DFT results

revPBE run on Zn5SeTe4 in C2/m finished: ΔE_f = -0.24 eV/atom
GGA-PBEsol run on Li3Au in No. 225 finished: density of electronic states g(E) within roughly 0.2 eV on either side of the Fermi level = 0.330 states/eV per atom, mean magnitude of the group velocity on the Fermi surface = 7.254 10⁵ m/s, G_Hill = 10.59 GPa, Young's modulus (Voigt–Reuss–Hill average) = 29.03 GPa, elastic tensor component C11 = 39.27 GPa, elastic tensor component C12 = 36.13 GPa
PET-MAD-S 1.6+D3(BJ) (machine-learned potential) run on SnGeO4 in No. 65, +0.8% [100] uniaxial strain finished: wavenumber of the lowest-lying optical phonon at the Brillouin zone centre (negative if imaginary) = 133.9 1/cm
LAK run on hexagonal La2O3 in P-3m1 finished: volume = 17.0 A^3/atom; vs observed: La2O3 (Ia-3): volume = 18.62 Å³/atom (diffraction)
rVV10 run on ScGe2SbS5 in P3m1 finished: directionally averaged hole effective mass (harmonic mean) = 1.324 m₀
CHGNet 0.3.0 (machine-learned potential) run on SnGe9Si6 in No. 156, +1.2% (0001) biaxial strain finished: volume = 23.3 A^3/atom
revTPSS run on Nb3AsP2 in No. 8, Cm atomic arrangement with 25% mixed pairs (remark: doubtful: it includes the strain energy of another functional's geometry) finished: ΔE_f = -0.94 eV/atom
GGA-PBEsol run on ZrNBr, sheet, +1% biaxial strain in its plane finished: average nearest-neighbour interatomic distance = 2.379 angstrom, distance between the outermost atomic planes = 6.452 angstrom, shortest bond length from Zr to its first coordination sphere = 2.132 angstrom, maximum first-shell Zr–neighbour separation r_max = 2.150 angstrom
GGA-PBEsol run on In2Ga2As3Sb in R3m, -0.75% uniaxial strain along [0001] finished: a = 4.234 angstrom, c lattice constant = 41.43 angstrom, mass density = 5.542 g/cm^3, average nearest-neighbour interatomic distance = 2.537 angstrom, shortest bond length from As to its first coordination sphere = 2.452 angstrom, maximum first-shell As–neighbour separation r_max = 2.606 angstrom
GGA-PBEsol run on Cd2SiMoO7 in No. 8, ε = -3% along [010], all other strain components zero finished: average nearest-neighbour interatomic distance = 1.787 angstrom, shortest bond length from Mo to its first coordination sphere = 1.769 angstrom, maximum first-shell Mo–neighbour separation r_max = 1.828 angstrom
MACE-MPA-0 (machine-learned potential) run on Mg2SnGeO6 in No. 146 (remark: without LO-TO splitting) finished: highest optical phonon frequency at Γ = 677 1/cm
PBE+D3(BJ) run on NbWS2Se2 in P3m1, +3% biaxial strain in the (0001) plane, other dimensions held finished: theoretical electronic band gap = 0.00 eV
GGA-PBEsol run on rutile stannic oxide in No. 136, -1.5% [001] uniaxial strain finished: wavenumber of the lowest-lying optical phonon at the Brillouin zone centre (negative if imaginary) = 99.80 1/cm
DFT-LDA run on BiTiO3 in No. 221, at 4 GPa finished: volume = 11.6 A^3/atom
HSE06@PBE run on Ga5BiAl2O12 in No. 146 finished: theoretical lowest direct band-gap energy E_dir = 3.875 eV
CHGNet 0.3.0 (machine-learned potential) run on MoSSe, ultrathin sheet finished: average in-plane Young's modulus Y_2D = 75.51 N/m